Computed values

Q: What does DFT-PBE give for MoAl2B2 [Imm2] (remark: doubtful: it includes the strain energy of another functional's geometry)?
A: The E$_{f}$ is 0.03 eV/atom.

Task: estimate the MACE-MPA-0 (machine-learned potential) result for trigonal O4 Sn1 Zn3 [P3m1, trigonal].
Answer: C$_{11}$ 139.1 GPa, C$_{12}$ 74.85 GPa, C$_{13}$ 50.03 GPa, C$_{33}$ 152.3 GPa and C$_{44}$ -27.12 GPa

Task: estimate the DFT-PBEsol result for tetragonal Al1 La2 O6 Ru1 [P4/mmm, tetragonal].
Answer: volume 11.4 Å³/atom

Task: estimate the DFT-PBEsol result for tetragonal B1 Fe2 Ni1 [I$\bar{4}$, tetragonal] (+1% biaxial strain in the (001) plane).
Answer: volume 9.3 Å³/atom

Task: estimate the DFT (LDA) result for cubic Ni1 Si1 [Fm$\bar{3}$m, cubic].
Answer: E$_{f}$ -0.01 eV/atom
Measurements on Ni1 Si1 (Pnma) find a formation enthalpy of -20.6 kcal/mol (298 K).

Q: What does DFT (LDA) give for hexagonal N1 W1 [P$\bar{6}$m2, hexagonal] (on the lattice of TaN)?
A: The D(E) averaged from about 0.2 eV below to about 0.2 eV above E$_{F}$ is 0.512 states/eV per atom and the Fermi velocity averaged over the Fermi surface is 6.944 10⁵ m/s.

Task: estimate the DFT-PBEsol result for LuGdO3 [P3m1] (on the lattice of LaGdO3).
Answer: computed E$_{gap}$ 2.92 eV

Task: estimate the DFT-PBEsol result for rhombohedral Al1 N4 Sc1 Y2 [R3m, rhombohedral].
Answer: lattice parameter a 3.250 angstrom, c lattice constant 31.52 angstrom, crystallographic density D$_{x}$ 5.284 g/cc and mean distance to the closest neighbouring atom 2.268 angstrom

Q: What does DFT-r2SCAN give for hexagonal Fe2 O9 Se3 [P6$_{3}$/m, hexagonal] (remark: not the ground state)?
A: The lattice parameter a is 7.903 angstrom, the c lattice constant is 7.345 angstrom, the crystallographic density D$_{x}$ is 4.118 g/cc, the mean distance to the closest neighbouring atom is 1.737 angstrom, the minimum first-shell coordination distance d$_{min}$ of Se is 1.697 angstrom and the distance from selenium to the furthest atom in its first coordination sphere is 1.734 angstrom.
Experimentally, Fe2 O9 Se3 (P63/m) has a = 7.872, c = 7.326 Å (single crystal, single-crystal X-ray diffraction).

Task: estimate the DFT-PBEsol result for orthorhombic Cs1 Nb1 O3 [Amm2, orthorhombic].
Answer: static dielectric constant κ 8.4

Task: estimate the PET-OMat-S (machine-learned potential) result for hexagonal Ge2 Mo3 Si1 Ti3 [P$\bar{6}$2m, hexagonal].
Answer: bulk modulus 173 GPa

Task: estimate the DFT-r2SCAN result for rhombohedral C1 Hf1 N3 Ti3 [R3m, rhombohedral].
Answer: E$_{f}$ -1.71 eV/atom

Q: What does DFT-r2SCAN give for hexagonal Mg1 Te3 Zn2 [P6$_{3}$mc, hexagonal] (on the lattice of CdZn2Te3)?
A: The computed direct band gap is 1.839 eV.

Task: estimate the optB88-vdW result for trigonal Ga1 In1 Se1 Te1 [P$\bar{3}$m1, trigonal].
Answer: E$_{f}$ -0.40 eV/atom

Task: estimate the TASK result for trigonal Al1 In1 Sb2 [P3m1, trigonal].
Answer: CBM effective mass 0.12 m_e

Q: What does MACE-MPA-0 (machine-learned potential) give for orthorhombic La1 Nb1 O6 Pb2 [Pmm2, orthorhombic] (-3% uniaxial strain along [001])?
A: The E$_{strain}$ is 1.468 meV atom⁻¹ and the uniaxial stress (+ tensile, − compressive) is -0.837 GPa.